First-principles data

GGA-PBEsol run on trivanadium silicide (Pm-3m, cubic) finished: V/N = 12.8 Å³ per atom [measured: V3Si (Pm-3n): volume = 13.24 Å³/atom (diffraction)]
GGA-PBEsol run on CaBi2S4 (C2/m, monoclinic) finished: incompressibility = 30 GPa
HSE run on TiZn2Ge (P4/mmm, tetragonal) finished: V/N = 14.9 Å³ per atom
GGA-PBEsol run on NaBiSSe (R3m, rhombohedral) finished: n∞ (orientational average) = 3.107
r²SCAN run on ordered In0.25Ga0.75N (I-42m, tetragonal) finished: lowest zone-center optical phonon frequency (negative if imaginary) = 164.0 cm^-1, direction-averaged optical dielectric constant = 6.115, n∞ (orientational average) = 2.473
MACE-MPA-0 (machine-learned potential) run on Y6InAgZn4 (I4/mmm, tetragonal) (remark: without LO-TO splitting) finished: highest phonon wavenumber at q = 0 (without LO–TO splitting) = 144 cm^-1
HISS run on Al2Si2S3O3 (P1) finished: incompressibility = 113 GPa
HSE run on Sr2CaSbBrCl2 (P4/mmm, tetragonal) finished: calculated energy gap = 2.33 eV
HSE run on Na2CsNbO4 (I-42m) (remark: without LO-TO splitting) finished: highest phonon wavenumber at q = 0 (without LO–TO splitting) = 829 cm^-1
PET-MAD-S 1.6 (machine-learned potential) run on KRbSnCl6 (P3m1, trigonal) finished: formation energy = -1.72 eV atom⁻¹
vdW-DF-C09 run on LISe (P-4m2, tetragonal) finished: calculated energy gap = 1.20 eV [measured: LiInSe2 (Pna21): band gap = 2.86 eV]
GGA-PBEsol run on HfZrN2Se (C2/m, monoclinic) finished: electron effective mass = 0.41 m0
HSE run on FeSnSi (I4/mmm, tetragonal) (remark: doubtful) finished: formation energy = 0.13 eV atom⁻¹
HSE run on CaRh3GaGe (P-6m2, hexagonal) finished: formation energy = -0.86 eV atom⁻¹
r²SCAN run on CuAg (P4/nmm) finished: c-axis resistivity–mean free path product = 9.559 10⁻¹⁶ Ω m²
DFT-LDA run on Ba2Sr2Bi2O (I4/mmm, tetragonal) finished: electron effective mass = 0.16 m0
r²SCAN run on Al7P4As3 (R3m) finished: V/N = 21.5 Å³ per atom
QSGW run on ferroelectric LN finished: calculated lowest direct bandgap = 6.372 eV [measured: smallest direct gap = 4.12 eV (optical absorption)]
PBEsol+D3(BJ) run on chalcopyrite silver aluminum disulfide (I-42d, tetragonal), (001) in-plane biaxial strain of +2.4%, no out-of-plane cell relaxation finished: strain energy = 12.02 meV atom⁻¹, half-trace of the in-plane stress tensor (compression negative) = 3.682 GPa
LDA+SOC run on Be5Hf (P6/mmm, hexagonal) finished: DOS within ~0.2 eV of EF = 0.259 states/eV per atom
r²SCAN run on KSe (Immm) finished: formation energy = -1.09 eV atom⁻¹
GGA-PBEsol run on Rb2HfCl2I4 (C2/m), -1% uniaxial strain along [100] finished: lowest zone-center optical phonon frequency (negative if imaginary) = 10.60 cm^-1
PET-OMat-S (machine-learned potential) run on wurtzite zinc telluride (P63mc, hexagonal), uniaxial strain ε = +1.5% along [11-20] finished: mean phonon thermal conductivity κph at a temperature of 300 K = 11.80 W/m-K, κL (⊥ c, 300 K) = 11.61 W/m-K, lattice thermal conductivity in the c direction at room temperature = 12.19 W/m-K, orientation-averaged phonon thermal conductivity at room temperature for isotopically pure material = 12.16 W/m-K [measured: unstrained ZnTe (F-43m): thermal conductivity = 18 W/(m K) (300 K); unstrained ZnTe (cubic, F-43m): thermal conductivity = 0.18 W/(cm K) (300 K)]
PET-OMat-S (machine-learned potential) run on IrPt2Sn (P4/mmm) finished: C44 = 98.59 GPa, Hill-averaged Poisson ratio = 0.326, longitudinal wave speed cL in a polycrystal = 4.270 km/s, transverse acoustic velocity vT in polycrystalline form = 2.171 km/s, θD from elastic constants = 285.4 K